DFT results

r2SCAN meta-GGA predicts that Ba₂SnO₄ (Fddd, orthorhombic) (remark: doubtful) has a hole eff. mass (directional harmonic avg.) of 2.057 m_e.
When unstrained InSe (P-6m2) is measured, the band gap is 1.31 eV (4 K, near-band-edge photoluminescence peak). r²SCAN+D3(BJ) predicts that epsilon-InSe (P6̄m2, hexagonal) (-2% strain applied along the [0001] axis) has a calculated band-gap energy of 0.7 eV.
DD-r²SCANH gives NaMoTl2F6 (Fm-3m) (+2% biaxial strain in the (111) plane, other dimensions held) a net magnetization of 0.3 μ_B/atom.
DFT (PBEsol) gives In6P4SbAs (Cm) (-3% biaxial strain in the (010) plane) (remark: doubtful: the gap is so narrow that the bands may be crossed or inverted) a calculated band-gap energy of 0.1 eV.
r2SCAN meta-GGA predicts that MnCo₇ (Fm3̄m, cubic) has a mean atomic volume of 11 A^3/atom.
rVV10 predicts that TaGaSCl₄ (C2, monoclinic) has a hole eff. mass (directional harmonic avg.) of 0.700 m_e, a modulus of rigidity (Hill average) of 6.84 GPa, an E_Hill of 18.29 GPa and a νH of 0.336.
DFT (PBEsol) predicts that Ti₃Rh₂Ag (P4/mmm, tetragonal) has a directionally averaged resistivity–mean free path product of 7.691 10⁻¹⁶ Ω m², a bulk resistivity × MFP, basal plane of 7.111 10⁻¹⁶ Ω m², a c-axis resistivity scaling figure of merit (ρ0λ) of 9.192 10⁻¹⁶ Ω m², a νH of 0.377, a polycrystalline longitudinal sound velocity of 5.172 km/s and a shear sound speed (polycrystalline) of 2.296 km/s.
r2SCAN meta-GGA predicts that In₆PSb₅ (C222, orthorhombic) (sheared by +4.5% between the [100] and [010] axes) has an E_strain of 6.506 meV atom⁻¹ and a shear stress σs of 1.383 GPa.
In experiments on BaCO3 (Pnma) at ambient pressure, the highest zone-centre phonon is 1520 cm⁻¹ (unpolarised Raman). r2SCAN meta-GGA predicts that monoclinic BaCO3 (P21/m) (at 8 GPa) (remark: without LO-TO splitting) has a highest-frequency Γ mode without LO–TO splitting of 1481 cm⁻¹.
DFT (PBEsol) gives Ni₅In (P6̄2m, hexagonal) (at the lattice parameters of Cu₅In) a net magnetization of 0.3 μ_B/atom.
Experiment gives BaCu2GeS4 (P3121) at ambient pressure a band gap of 2.47 eV (powder). DFT-LDA predicts that BaCu2GeS4 (P3121) (at 1 GPa) has a calculated direct band gap of 0.982 eV.
LAK gives Nb2Ag (I4/mmm) a calculated band-gap energy of 0.0 eV.
DD-RSH-CAM predicts that ZrSnO4 (Cmmm) has a calculated band-gap energy of 5.3 eV.
PET-OMAD-S (machine-learned potential) predicts that InGa₄PAs₄ (Cm, monoclinic) has a K0 of 63 GPa.
HSE06 hybrid DFT gives MgLa₂GeO₆ (R3̄, rhombohedral) (under 15 GPa) a calculated direct band gap of 6.117 eV.
BEEF-vdW predicts that Cd₆Zn₂SSe₇ (P3m1, trigonal) (biaxial ε∥ = +3%, (0001) plane) has an E_strain of 10.89 meV atom⁻¹ and a direction-averaged in-plane stress σip (positive for tension) of 2.131 GPa.
r2SCAN meta-GGA predicts that CaYIr₄ (F4̄3m, cubic) (biaxial ε∥ = +2%, (001) plane) has a lowest zone-center optical phonon frequency (negative if imaginary) of 54.41 cm⁻¹.
r2SCAN meta-GGA gives VH (Cccm, orthorhombic) (at the lattice parameters of TaH) a density of electronic states g(E) within roughly 0.2 eV on either side of the Fermi level of 0.415 states/eV per atom, a mean magnitude of the group velocity on the Fermi surface of 3.461 10⁵ m/s, a Drude plasma energy ħω_p averaged over directions of 3.896 eV and a directionally averaged resistivity–mean free path product of 13.45 10⁻¹⁶ Ω m².
DFT (PBEsol) predicts that MnAg₃S₄ (I4̄2m, tetragonal) has a ΔHf of -0.2 eV/atom.
HSE06 hybrid DFT gives Pb₂GeSiS₈ (C2/m, monoclinic) a calculated direct band gap of 0.683 eV.
DFT (PBEsol) predicts that YAg2Zn2 (I4/mmm) (-2.4% biaxial strain in the (110) plane) has a density of electronic states g(E) within roughly 0.2 eV on either side of the Fermi level of 0.538 states/eV per atom, an E_strain of 11.49 meV atom⁻¹ and a direction-averaged in-plane stress σip (positive for tension) of -4.265 GPa.
DFT (PBEsol) gives CaAl₂SiSn (P3m1, trigonal) a C33 of 79.98 GPa, a C44 of 23.71 GPa, a Drude plasma energy ħω_p averaged over directions of 2.843 eV, a free-carrier plasma energy in the ab plane of 3.273 eV, an intraband plasma frequency ωp (E ∥ c) of 1.680 eV and a directionally averaged resistivity–mean free path product of 36.93 10⁻¹⁶ Ω m².
PET-OMat-S (machine-learned potential) gives TaWV₂C₄ (P3m1, trigonal) a C44 of 120.6 GPa, a νH of 0.277, a polycrystalline longitudinal sound velocity of 7.142 km/s, a shear sound speed (polycrystalline) of 3.964 km/s and a ΘD (elastic) of 607.0 K.
PBEsol+DMFT predicts that CaNi₃Al₂ (P6/mmm, hexagonal) has a highest long-lived on-site d-electron moment in the paramagnetic (PM) phase of 0.029 Bohr magnetons, a max. d-shell μ_inst of 0.942 Bohr magnetons and a mass enhancement m*/m of 1.168.